| formula | space group | case | functional | remark | mean atomic volume [Å^3/atom] | experiment |
|---|---|---|---|---|---|---|
| orthorhombic RbO2Cl | Cmcm | - | SevenNet-0 (machine-learned potential) | doubtful: it relaxed to a cell whose proportions differ from the given one's by over 8% | 22.2 | - |
| Re3Sn | Pm-3n | - | LAK | - | 16.4 | - |
| monoclinic CaPtAs2O8 | C2/m | +2% equibiaxial strain in (001) | vdW-DF3-opt1 | - | 13.1 | - |
| monoclinic ScInGa2N4 | C2/m | - | PET-OMat-S+D3(BJ) (machine-learned potential) | - | 10.8 | - |
| orthorhombic Fe2Co4NiPtB4 | Amm2 | - | PET-OMat-S (machine-learned potential) | - | 9.3 | - |
| cubic BaF2 | Fm-3m | - | PBEsol | - | 19.2 | volume = 19.86 Å³/atom (diffraction) |
| tetragonal SnSi7 | P-4m2 | +1.2% equibiaxial strain in (001) | PBEsol | - | 21.9 | - |
| tetragonal Ti4CoCu3 | P4mm | - | PBEsol | - | 13.6 | - |
| tetragonal Sc2S | P4/nmm | +0.75% equibiaxial strain in (100) | r²SCAN-L | - | 20.5 | - |
| CaMg2Se2S | Imm2 | - | r2SCAN | - | 21.5 | - |
| hexagonal tungsten digermanide | P6222 | - | PBEsol | - | 14.9 | - |
| triclinic Ga6N2P2BiSb | P1 | - | PBEsol | - | 19.2 | - |
| CaSnTi2O6 | Amm2 | - | r2SCAN | - | 12.9 | - |
| trigonal LaLi2InO4 | P-3m1 | - | PBEsol | - | 15.6 | - |
| monoclinic InScGe2O7 | C2 | - | MACE-MPA-0+D3(BJ) (machine-learned potential) | - | 12.9 | - |
| orthorhombic Nb3TiC4 | Cmmm | - | MACE-MPA-0 (machine-learned potential) | - | 11.1 | - |
| trigonal Pt3Au2 | P-3m1 | - | PET-MAD-S 1.6 (machine-learned potential) | - | 16.2 | - |
| tetragonal sodium azide | I4/mcm | - | r2SCAN | - | 12.4 | - |
| anti-CdI2-type dititanium monoxide | - | - | optB88-vdW | - | 12.3 | - |
| trigonal Zn2STe | P3m1 | +1.2% equibiaxial strain in (11-20) | Stillinger-Weber (force field) | - | 24.5 | - |
| hexagonal LuIr | P63/mmc | uniaxial strain ∥ [0001]: -1.2% | HSE06 | - | 21.5 | unstrained LuIr (Pm-3m): volume = 18.50 Å³/atom (diffraction) |
| orthorhombic HfTaGa | Ima2 | - | PBEsol | - | 17.6 | - |
| A15 Cr3Pt | Pm-3n | - | MACE-MPA-0 (machine-learned potential) | - | 13.0 | volume = 13.03 Å³/atom (diffraction) |
| tetragonal LiMn2GaO4 | I-42m | - | BLYP | not the ground state | 13.1 | - |